Computed values

Within HSE06 hybrid DFT, monoclinic Hf₂SnGeO₈ in P2/m, #10 is found to have a computed widest gap near the Fermi level of 3.747 eV and a computed gap between filled and empty levels of 3.747 eV. Within HSE06 hybrid DFT, O substituting for S in BaAl2S2Se2 in Cccm (1 in 8) is found to have a computed widest gap near the Fermi level of 4.230 eV and a computed gap between filled and empty levels of 4.230 eV. Within HSE06 hybrid DFT, silver-site cobalt in trigonal RbKAg₂Te₂ in P-3m1, #164 (1 out of 8) is found to have a computed widest gap near the Fermi level of 1.244 eV, a computed gap between filled and empty levels of 1.244 eV, a net spin moment of the cell of 2 μB and a largest spin moment on one atom of 1.963 μB. Within HISS, bismuth-site erbium (site 2 of 2) in trigonal GeBi₄Te₇ in P-3m1, #164 (1 out of 12) (remark: doubtful) is found to have a computed widest gap near the Fermi level of 1.157 eV. In the lab, undoped GeBi4Te7 (P-3m1) shows a band gap of 0.22 eV (0 K, intrinsic conductivity against temperature). Within DFT (PBEsol), uranium-site vanadium in tetragonal K₂UO₄ in I4/mmm, #139 (1 out of 5) is found to have a computed widest gap near the Fermi level of 1.849 eV and a computed gap between filled and empty levels of 0.024 eV. Chlorine-site oxygen in monoclinic PbN₃Cl in P2₁/m, #11 (1 out of 6) was studied in HSE06 hybrid DFT (remark: doubtful: the run may have ended in a false, metastable or unconverged electronic or spin state), where its computed widest gap near the Fermi level equals 3.633 eV and its computed gap between filled and empty levels equals 0.000 eV. Gallium-site molybdenum in rhombohedral LaGaO₃ in R-3c, #167 (1 out of 8) was studied in HSE06 hybrid DFT (remark: doubtful), where its computed widest gap near the Fermi level equals 3.143 eV. In the lab, undoped LaGaO3 (orthorhombic perovskite, Pnma) shows a band gap of 4.4 eV. Gallium-site tellurium in GaN (1 out of 18) was studied in HSE06 hybrid DFT, where its computed widest gap near the Fermi level equals 1.125 eV, its computed gap between filled and empty levels equals 0.000 eV, its net spin moment of the cell equals 1 μB and its largest spin moment on one atom equals 0.358 μB. As measured, undoped GaN (2H, P63mc) has a band gap of 3.44 eV (direct). Cs substituting for K in K2CuSb in Cmcm (1 in 16) was studied in DFT (PBEsol), where its computed widest gap near the Fermi level equals 1.049 eV and its computed gap between filled and empty levels equals 1.049 eV. Within HSE06 hybrid DFT, phosphorus-site lead in monoclinic NaInP in C2/m, #12 (1 out of 12) is found to have a computed widest gap near the Fermi level of 0.544 eV and a computed gap between filled and empty levels of 0.000 eV. Within HSE06 hybrid DFT, a neutral oxygen-site vacancy in monoclinic K₂H₂MnOF₅ in P2₁/m, #11 (44 atoms/cell) (remark: not the ground state; doubtful) is found to have a computed widest gap near the Fermi level of 3.162 eV. Molybdenum-site platinum in scheelite-type BaMoO₄ in I4₁/a, #88 (1 out of 4) was studied in HSE06 hybrid DFT, where its computed widest gap near the Fermi level equals 2.746 eV and its computed gap between filled and empty levels equals 2.746 eV. Measurements on undoped BaMoO4 (I41/a) find a band gap of 4.43 eV (Urbach fit of absorption edge). Within DFT (PBEsol), As substituting for Si in Cu2ZnSiS4 in Pmn21 (1 in 4) (remark: doubtful: the moment doesn't fit the electron count, so bands are partly filled on this k-mesh) is found to have a computed widest gap near the Fermi level of 1.053 eV and a computed gap between filled and empty levels of 0.000 eV. Measurements on undoped Cu2ZnSiS4 (orthorhombic, wurtzite-derived, Pmn21) find a band gap of 2.94 eV. Within HSE06 hybrid DFT, Y4Sc3InN8 in R3m is found to have a computed widest gap near the Fermi level of 1.296 eV and a computed gap between filled and empty levels of 1.296 eV. Within HSE06 hybrid DFT, zinc-site aluminum in cubic BeZn₃S₄ in P-43m, #215 (1 out of 12) is found to have a computed widest gap near the Fermi level of 3.927 eV and a computed gap between filled and empty levels of 0.000 eV. Within r²SCAN0, monoclinic LaAgSeTe in P2₁/c, #14 is found to have a computed widest gap near the Fermi level of 2.119 eV and a computed gap between filled and empty levels of 2.119 eV.